Computed values

Q: What does DFT (r2SCAN) give for the (101) surface of LiLaPd6B in P4/nmm?
A: The work function is 3.98 eV.

Measurements on YbCl2 (Pbca) find a volume of 25.61 Å³/atom (diffraction).
Q: What does hybrid DFT (HSE06) give for ytterbium dichloride in No. 136?
A: The volume is 29.9 Å³/atom.

Task: estimate the DFT (r2SCAN) result for Cs₂Mg₅B₁₂F₄₈ in No. 2.
Answer: shear modulus 5 GPa and Young's modulus 12 GPa

Q: What does DFT (r2SCAN) give for AuCaC₄ in No. 51?
A: The formation energy is -0.22 eV/atom.

Task: estimate the DFT (r2SCAN) result for the (211) facet of NaK₃O in No. 221.
Answer: surface energy 0.01 J/m2

Q: What does hybrid DFT (HSE06) give for HfTi2O6 in I41/amd?
A: The net magnetic moment is 0.00 μB/atom.

Q: What does DFT (PBEsol) give for Bi₄InTi₃Rb₂ in No. 166?
A: The shear modulus is 10 GPa and the Young's modulus is 27 GPa.

Task: estimate the DFT (r2SCAN) result for W₁₅Li₁₃N₂₈ in No. 146 (remark: the magnetic order is undecided).
Answer: net magnetic moment 0.01 μB/atom

Task: estimate the DFT (r2SCAN) result for a neutral Ni vacancy in Al₄Ni₅Si₄ in No. 215.
Answer: change of the net moment by a vacancy 0.00 μB

Q: What does DFT (r2SCAN) give for Al4Si3O12 in I-42d?
A: The shear modulus is 123 GPa and the Young's modulus is 310 GPa.

Q: What does PBE0 give for Hf₂CeO₆ in No. 60?
A: The theoretical least direct gap is 4.58 eV, the density is 8.60 g/cm³ and the energy above competing phases is 43 meV/atom.

Task: estimate the DFT (r2SCAN) result for Th₂SrN₃ in No. 164.
Answer: volume 17.9 Å³/atom

Task: estimate the r2SCAN+rVV10 result for LaBa₄AsS₄ in No. 87.
Answer: volume 32.0 Å³/atom

Q: What does DFT (r2SCAN) give for Ti₃SrO₇ in No. 119?
A: The net magnetic moment is 0.00 μB/atom.

Task: estimate the DFT (r2SCAN) result for the (112) facet of AlIrY in No. 62.
Answer: surface energy 1.49 J/m2

Q: What does r2SCAN+U give for VNiO₄ in No. 2?
A: The largest atomic moment is 0.99 μB, the magnetisation is 0.00 T and the lead of parallel spins over the best other order is -8 meV per magnetic atom.

Q: What does learned potential, on a structure that it relaxed and DFT didn't give for the (110) facet of RuZnP₂O₇ in No. 14?
A: The adsorption energy of H by a learned potential, on a structure that it relaxed and DFT didn't is -0.09 eV.

Task: estimate the DFT (r2SCAN) result for Zn₂Ni₈Si₁₄H in No. 44 (without spin polarization).
Answer: volume 12.7 Å³/atom

Q: What does hybrid DFT (HSE06) give for pyrochlore yttrium hafnate?
A: The formation energy is -3.67 eV/atom.

Q: What does r2SCAN+rVV10 give for the (100) facet of AlIn₉Sb₂As₈ in No. 81?
A: The surface energy is 0.77 J/m2.

Task: estimate the DFT (r2SCAN) result for the (110) facet of chromium orthoniobate in No. 113 (on: cation).
Answer: adsorption energy of NH3 on a metal or metalloid ion -1.82 eV

Q: What does an optimally tuned hybrid (PBE-based) give for W₃Te₂S₄ in No. 5?
A: The tuned share of exact exchange at short range is 3.6 % and the spread of the Wannier function that it's tuned on is 4.35 Å².

Q: What does r2SCAN+rVV10 give for CsHf8Nb8Si16Sb9Te7 in Cm?
A: The formation energy is -0.63 eV/atom.

Q: What does the study of doping limits (r2SCAN, against HSE06's band edges) give for AlGa₇Li₅NaSb₂Te₁₂ in No. 1?
A: The n-type doping limit below the conduction-band bottom is 0.99 eV.

Task: estimate the DFT (r2SCAN) result for the (011) surface of Ca2As2O7 in P21.
Answer: surface energy 0.75 J/m2

Task: estimate the hybrid DFT (HSE06) result for GaCrB₂O₆ in No. 148.
Answer: volume 8.6 Å³/atom

Task: estimate the DFT (r2SCAN) result for Ni₇Sr₁₄O₂₇ in No. 150 (remark: the magnetic order is undecided).
Answer: largest atomic moment 1.63 μB, magnetisation 0.04 T and lead of parallel spins over the best other order 0.0 meV per magnetic atom

Task: estimate the DFT (r2SCAN) result for silver(III) fluoride in No. 15.
Answer: bulk modulus 24 GPa

Q: What does DFT (r2SCAN) give for GaZnCdAsS₂ in No. 156?
A: The shear modulus is 30 GPa and the Young's modulus is 79 GPa.

Task: estimate the hybrid DFT (HSE06) result for CdMg₉K₁₇OF₃₅ in No. 107.
Answer: theoretical band gap 4.44 eV

Q: What does DFT (r2SCAN) give for the (0001) facet of Ta₂Hf₅C₆O₂ in No. 164?
A: The work function is 5.11 eV.

Q: What does DFT (r2SCAN) give for H in an interstitial position in 4H-gallium monoarsenide in No. 186?
A: The binding energy of one added H atom is -1.92 eV and the change of the cell's net moment with one H atom added is 0.00 μB.